Task: estimate the r2SCAN meta-GGA result for the (114) Ru7IrO16 surface (Immm, no. 71).
Answer: work function 5.32 eV

Task: estimate the HSE06 with spin-orbit coupling result for SbTe (P-3m1).
Answer: band gap by HSE06 with spin-orbit coupling 0.00 eV, inversion energy by HSE06 (negative if inverted) -0.34 eV and topological band gap by HSE06 0.00 eV

Q: What does HSE06 hybrid DFT give for K2Ba3Ta2W2O15 (P-3m1)?
A: The calculated least direct gap is 4.19 eV.

Task: estimate the r2SCAN meta-GGA result for HfMo2O8 (P-3m1, no. 164).
Answer: shear modulus 14 GPa and Young's modulus 37 GPa

Q: What does r2SCAN+rVV10 give for Ag3CuI4 (P-43m, no. 215)?
A: The volume is 32.4 Å³ per atom.

Task: estimate the G₀W₀@r2SCAN, with spin-orbit coupling where it matters, at 300 K result for Ba2HfO4 (I4/mmm).
Answer: density-of-states mass of the holes by G0W0 4.22 mₑ

Q: What does r2SCAN meta-GGA give for NbP4O12 (Pbcn, no. 60)?
A: The density is 2.86 g/cm³, the energy above competing phases is 27 meV/atom and the cohesive energy is 5.50 eV/atom.

Task: estimate the HSE06 hybrid DFT result for PbSe4 (P212121) (level: amset-hse06, length: 12, thickness: 3, oxide: 0.7, gates: 2, supply: 0.6, off: -8).
Answer: rate at which polar phonons scatter whichever carriers they scatter less 69.7 per ps

Task: estimate the r2SCAN+rVV10 result for Ba6O (R-3, no. 148).
Answer: density 4.03 g/cm³, energy above competing phases 41 meV/atom, cohesive energy 3.08 eV/atom and states at Fermi level 0.72 per eV per atom

Q: What does r2SCAN+rVV10 give for PtGeIrAsS2 (Pc, no. 7)?
A: The volume is 16.6 Å³ per atom.

Task: estimate the r2SCAN+rVV10 result for InAlSe3 (Cm, no. 8).
Answer: density 4.69 g/cm³, energy above competing phases 28 meV/atom and cohesive energy 3.72 eV/atom

Task: estimate the optB86b-vdW result for AgBiO2 (Pca2_1, no. 29).
Answer: magnetic moment 0.00 μB per atom

Q: What does r2SCAN+rVV10 give for CsSrAsSe4 (P212121)?
A: The formation energy is -1.13 eV per atom.

Task: estimate the r2SCAN+rVV10 result for KOsO3 (R-3).
Answer: bulk modulus 89 GPa

Q: What does r2SCAN meta-GGA give for Ni3B (R-3c, no. 167)?
A: The volume is 9.8 Å³ per atom.
As measured, Ni3B (Pnma) has a volume of 9.48 Å³/atom (293 K, diffraction).

Q: What does r2SCANh give for 6H-GaP (remark: without LO-TO splitting)?
A: The highest zone-center phonon is 400 cm⁻¹.
Experimentally, GaP (F-43m) has a highest zone-centre phonon of 364.8 cm⁻¹ (far-infrared ellipsometry).